[r2SCAN] Na3TeF (Pm-3m) (remark: without LO-TO splitting): highest phonon wavenumber at q = 0 (without LO–TO splitting) = 244 cm⁻¹
[PBEsol] delafossite copper indium oxide, +1.2% shear strain between [0001] and [1-100] (remark: without LO-TO splitting): highest phonon wavenumber at q = 0 (without LO–TO splitting) = 656 cm⁻¹ [measured: unstrained CuInO2 (3-layer polytype, R-3m): highest zone-centre phonon = 678 cm⁻¹ (powder, Raman)]
[r2SCAN] ScInW2O8 (P-3m1), at 8 GPa (remark: without LO-TO splitting): highest phonon wavenumber at q = 0 (without LO–TO splitting) = 1063 cm⁻¹
[LDA] CuAl2AsSe2 (I-4m2) (remark: without LO-TO splitting): highest phonon wavenumber at q = 0 (without LO–TO splitting) = 407 cm⁻¹
[PET-OMAD-S (machine-learned potential)] HfZrGa2 (Amm2) (remark: without LO-TO splitting): highest phonon wavenumber at q = 0 (without LO–TO splitting) = 247 cm⁻¹
[PET-MAD-S 1.6 (machine-learned potential)] lithium yttrium tetrafluoride (P4/mmm) (remark: without LO-TO splitting): highest phonon wavenumber at q = 0 (without LO–TO splitting) = 436 cm⁻¹ [measured: LiYF4 (I41/a): highest zone-centre phonon = 447 cm⁻¹ (Raman)]
[PBEsol] barium fluorotitanate (R-3m) (remark: without LO-TO splitting): highest phonon wavenumber at q = 0 (without LO–TO splitting) = 606 cm⁻¹
[HSE06] Pt2SiGe3 (P3m1), on the lattice of Sn2SiGe3 (remark: doubtful: a control may not isolate what it is meant to, or may not be quite as described; without LO-TO splitting): highest phonon wavenumber at q = 0 (without LO–TO splitting) = 362 cm⁻¹
[SevenNet-0 (machine-learned potential)] TaRh2B4 (Immm), -1.5% uniaxial strain along [001] (remark: doubtful: it relaxed to a cell whose proportions differ from the given one's by over 8%; without LO-TO splitting): highest phonon wavenumber at q = 0 (without LO–TO splitting) = 659 cm⁻¹
[HSE06] KNa4F5 (R-3m) (remark: without LO-TO splitting): highest phonon wavenumber at q = 0 (without LO–TO splitting) = 377 cm⁻¹
[r2SCAN] wurtz-stannite Cu2CdSiS4 (remark: without LO-TO splitting): highest phonon wavenumber at q = 0 (without LO–TO splitting) = 518 cm⁻¹
[PBEsol] Mg2SeTe (I-42d) (remark: without LO-TO splitting): highest phonon wavenumber at q = 0 (without LO–TO splitting) = 300 cm⁻¹
[SevenNet-0 (machine-learned potential)] ScInO (R-3m) (remark: doubtful: it relaxed to a cell whose proportions differ from the given one's by over 8%; without LO-TO splitting): highest phonon wavenumber at q = 0 (without LO–TO splitting) = 466 cm⁻¹
[PET-OMat-S (machine-learned potential)] NbPt (P4/mmm) (remark: without LO-TO splitting): highest phonon wavenumber at q = 0 (without LO–TO splitting) = 187 cm⁻¹
[MACE-MPA-0 (machine-learned potential)] Sc2SeTe (P6_3/mmc) (remark: without LO-TO splitting): highest phonon wavenumber at q = 0 (without LO–TO splitting) = 181 cm⁻¹
[PET-OMat-S (machine-learned potential)] Cu2Sb-type manganese aluminum germanide (P4/nmm), at 10 GPa (remark: without LO-TO splitting): highest phonon wavenumber at q = 0 (without LO–TO splitting) = 371 cm⁻¹